Simulation summary

LDA gives Al2AsP (P-4m2, No. 115) (remark: doubtful: it includes the strain energy of another functional's geometry) a ΔE_mix vs. F-43m AlAs and F-43m AlP of 6.590 meV atom⁻¹.

AM05 gives the (11-20) surface plane of NiPt (P-6m2, No. 187) (t_film = 8.0 Å) a total magnetic moment per atom of 0.6 μB/atom.

r²SCAN predicts that elpasolite dipotassium sodium hexafluoroaluminate has a lattice parameter along the a axis of 8.084 angstrom, a crystal density of 3.045 g/cm³, a mean nearest-neighbor separation of 2.065 angstrom and a minimum nearest-neighbour distance of 1.812 angstrom. Measurements on it find a = 8.118 Å (295 K, powder X-ray diffraction) and a density of 2.99 g/cm³ (elpasolite, given as specific gravity).

PBE0@PBE gives Ga3Te2Se (Cm, No. 8) a calculated energy gap of 1.9 eV. Experimentally, Ga3Te2Se (alloy, C2/m) has a band gap of 1.78 eV (nanostructure, room-temperature photoluminescence).

PBEsol predicts that the (1 0 0) surface plane of tetragonal hafnium dioxide (t_film = 3.6 Å) has a mean nearest-neighbor separation of 1.974 angstrom, a height difference between the highest and lowest nuclei in the film of 1.878 angstrom and a minimum nearest-neighbour distance of 1.974 angstrom.

revPBE predicts that a Sn-for-Ge substitution (Sn_Ge) in Zr2Ge2PCl (P4mm, No. 99) (sublattice concentration 1/8) (remark: doubtful: it includes the strain energy of another functional's geometry) has a ΔE_sub of 0.9 eV.

WC predicts that a La-for-Ba substitution (La_Ba) in BaMg2Bi2 (P-3m1, No. 164) (sublattice concentration 1/6) has a calculated maximum gap around the Fermi energy of 0.483 eV and a calculated ε(lowest unoccupied) − ε(highest occupied) of 0.000 eV.

PBE predicts that C substituting for P in Al2NP (P3m1) (1 in 9) has a lattice parameter along the a axis of 3.434 angstrom, a unit-cell edge length c of 5.756 angstrom, a mean dopant–neighbour distance over the 4 closest atoms of 1.954 angstrom and a change in average atomic volume of -3.625 %.

PET-OMat-S+D3(BJ) (machine-learned potential) predicts that the (1 1 0) surface plane of anatase titania (t_film = 4.0 Å) has a surface energy per unit area of 1.7 J m-2. Experiment gives TiO2 (anatase, I41/amd) a mean surface energy of 0.7 J/m².

r2SCAN+D3(BJ) predicts that a neutral N vacancy defect (Vac_N) (site 2 of 6) in InGa2Al3N6 (Cm, No. 8) (supercell of 36 atoms) (remark: doubtful: the moment doesn't fit the electron count, so bands are partly filled on this k-mesh) has a net spin magnetic moment per cell of 0.554 Bohr magnetons and a largest local spin magnetic moment μ_spin of 0.033 Bohr magnetons.

LDA gives a 2D form of Hf2TiSe6 (R-3, No. 148) (1 ML) a calculated energy gap of 0.0 eV.

r²SCAN predicts that the (11-20) surface plane of ScIn3C3 (P-6m2, No. 187) (t_film = 3.8 Å) has an electronic density of states near the Fermi level (within about 0.2 eV) of 0.505 states/eV per atom.